First-principles data

Formula & Space group & System & Theory & Remark & Result & measured \\
\hline
AuPF$_{6}$ & Fm-3m & - & GGA-PBEsol & - & lattice constant a 8.238 Å; density 4.063 g/cm³; mean distance to the nearest neighbour 1.739 Å; shortest distance from Au to another atom 2.486 Å & - \\
Au$_{5}$Si & C2/m & - & WC & - & density of states within about 0.2 eV of the Fermi level 0.275 states/eV per atom & - \\
Pb$_{4}$GeS$_{2}$Se$_{3}$ & R-3m & - & GGA-PBEsol & - & bulk modulus 58 GPa & - \\
BaLa$_{2}$Ir & R-3m & biaxially strained by +1% in the (0001) plane & r²SCAN & - & volume 42.0 Å³/atom & - \\
Mg3ZnO4 & Pmmm & +2% biaxial strain in the (100) plane, other dimensions held & PET-OMat-S+D3(BJ) (machine-learned potential) & - & energy relative to the unstrained cell 9.353 meV/atom; mean in-plane stress, positive in tension 7.478 GPa & - \\
BeCd$_{3}$Se$_{2}$Te$_{2}$ & Pmm2 & - & AM05 & - & mean electron effective mass 0.09 m_e & - \\
Co$_{3}$AgCu$_{4}$ & P2/m & - & GGA-PBEsol & - & formation energy 0.22 eV/atom & - \\
TiTaO$_{4}$ & I-4m2 & biaxially strained by +0.8% in the (001) plane & r²SCAN & - & volume 12.6 Å³/atom & - \\
AgZn2GaO4 & I-42m & - & SevenNet-0 (machine-learned potential) & - & formation energy -1.30 eV/atom & - \\
Mg$_{2}$PbZn$_{2}$Te$_{5}$ & R3m & - & GGA-PBEsol & - & volume 33.1 Å³/atom & - \\
ReB$_{3}$ & R-3m & biaxially strained by +3% in the (0001) plane & SCAN+rVV10 & - & density of states within about 0.2 eV of the Fermi level 0.336 states/eV per atom; energy relative to the unstrained cell 24.06 meV/atom; mean in-plane stress, positive in tension 13.86 GPa & - \\
ordered Hg$_{0.2}$Zn$_{0.8}$S$_{0.6}$Se$_{0.4}$ & Imm2 & biaxially strained by -1.2% in the (100) plane & r²SCAN & - & energy relative to the unstrained cell 2.563 meV/atom; mean in-plane stress, positive in tension -1.480 GPa & - \\
C$_{8}$H$_{6}$N$_{2}$S$_{6}$ & P2$_{1}$/c & P = 2 GPa & rVV10 & - & volume 12.1 Å³/atom & C8H6N2S6 (P21/c) at ambient pressure: volume = 13.60 Å³/atom (150 K, diffraction) \\
TaSSe & R3m & - & LDA & - & density of states within about 0.2 eV of the Fermi level 0.784 states/eV per atom; mean Fermi velocity 2.650 10⁵ m/s & - \\
Sn$_{3}$Be$_{2}$Se$_{4}$Te & R3m & - & PET-OMat-S (machine-learned potential) & - & volume 29.6 Å³/atom & - \\
Ir$_{3}$Ni$_{3}$Ge$_{2}$Si$_{2}$ & Cm & - & GGA-PBEsol & - & density of states within about 0.2 eV of the Fermi level 0.586 states/eV per atom & - \\
ordered HgS$_{0.25}$Se$_{0.5}$Te$_{0.25}$ & P2/m & - & r²SCAN & - & formation energy -0.07 eV/atom & - \\
AuAg2InSn4 & P-3m1 & - & MACE-MPA-0 (machine-learned potential) & - & shear modulus (Hill average) 9.41 GPa; Young's modulus (Hill average) 26.57 GPa; elastic constant C11 60.50 GPa; elastic constant C12 50.52 GPa; elastic constant C13 40.88 GPa; elastic constant C33 67.87 GPa & - \\
fergusonite LuTaO$_{4}$ & C2/c & - & HSE & - & mean electron effective mass 1.43 m_e & - \\
MgSnSe$_{2}$ & P4/mmm & at the lattice parameters of MgPbSe$_{2}$ & r²SCAN & - & density of states within about 0.2 eV of the Fermi level 0.035 states/eV per atom & - \\
La$_{2}$RhIn$_{4}$Si$_{2}$ & I4/mmm & - & MACE-MPA-0 (machine-learned potential) & - & elastic constant C44 35.58 GPa; Poisson's ratio (Hill average) 0.266; longitudinal speed of sound in a polycrystal 4.114 km/s; transverse speed of sound in a polycrystal 2.321 km/s; elastic Debye temperature 266.1 K & - \\
C$_{26}$H$_{16}$O$_{2}$ & P2$_{1}$/c & P = 0.5 GPa & r²SCAN+D3(BJ) & - & mean electron effective mass 1.25 m_e & - \\
NbVBr$_{6}$ & P-31m & at the lattice parameters of NbVI$_{6}$ & LDA & - & net magnetic moment 0.35 μB/atom & - \\
Ta$_{3}$CaN & Cmcm & - & GGA-PBEsol & - & formation energy -0.16 eV/atom & - \\
Nb$_{3}$Ag & Pm-3n & - & HSE & - & density of states within about 0.2 eV of the Fermi level 1.261 states/eV per atom & - \\
CoRu$_{2}$Ni & P4/mmm & - & PBEsol+DMFT & - & largest lasting moment of a d shell in the paramagnet 0.471 μB; largest instantaneous moment of a d shell 1.578 μB; mass enhancement of the quasiparticles 1.528 & - \\
Co$_{2}$TiSi$_{2}$ & I4/mmm & - & RPA@r²SCAN & - & formation energy -0.48 eV/atom & - \\
Al$_{2}$NP & Pmma & - & LDA & doubtful: it includes the strain energy of another functional's geometry & formation energy -0.74 eV/atom & - \\
Hf$_{2}$OsIn & P4/mmm & at the lattice parameters of Hf$_{2}$FeIn & HSE & - & bulk modulus 172 GPa & - \\
HfSe$_{2}$ & P4$_{2}$/nmc & - & r²SCAN & - & hole mass (harmonic mean over directions) 0.324 m_e & - \\
ordered MgSn$_{0.5}$Si$_{0.5}$As$_{2}$ & I-4 & biaxially strained by +1% in the (100) plane & GGA-PBEsol & - & mean electron effective mass 0.09 m_e & - \\
RhIn$_{3}$ & P4$_{2}$/mnm & - & HSE & doubtful: it includes the strain energy of another functional's geometry & formation energy -0.48 eV/atom & - \\